Simulation summary

formula & space group & system & functional & remark & volume [Å³/atom] & lab value \\
\hline
LuScSi2O7 & C2 & - & DFT-PBEsol & - & 11.9 & - \\
Ru3CN2 & Amm2 & - & rev-vdW-DF2 & - & 10.7 & - \\
PbCdSn2Se4 & C2/m & +3% biaxial strain parallel to (010) & PET-OMat-S (machine-learned potential) & - & 28.3 & - \\
TeI3 & Cm & - & rVV10 & - & 42.0 & - \\
LaNiO3 & Imma & - & DFT-PBEsol & - & 10.9 & LaNiO3 (R-3c): volume 11.25 Å³/atom (diffraction) \\
ordered Hg0.2Cd0.8Se & I-4 & - & DFT-HSE06 & - & 29.1 & - \\
Ti3Nb2Pd & P4/mmm & - & MACE-MPA-0 (machine-learned potential) & - & 17.0 & - \\
Ba4PoTe3 & Pm-3m & +1.6% biaxial strain in the (001) plane & DFT-PBEsol & - & 43.7 & - \\
Ta4Pd5Pt & Cmmm & - & DFT-HSE06 & - & 15.8 & - \\
Ag2InBS4 & I-4 & +2% biaxial strain parallel to (001) & DFT-r2SCAN & - & 20.4 & - \\
HfZr2Co3Zn3In3 & Imm2 & - & DFT-HSE06 & - & 16.0 & - \\
CGe2Si5 & R3m & - & r²SCAN+SOC & - & 18.3 & - \\
Zr3C2P & P63/mmc & - & revTPSS & - & 14.7 & - \\
rhombohedral LaFeO3 & - & - & BEEF-vdW & doubtful & 12.0 & LaFeO3 (Pnma): volume 12.14 Å³/atom (275 K, diffraction) \\
LaNiGe2Si & I4mm & - & DFT-PBEsol & - & 17.7 & - \\
MgYTeSe & Cm & - & DFT-PBEsol & - & 24.3 & - \\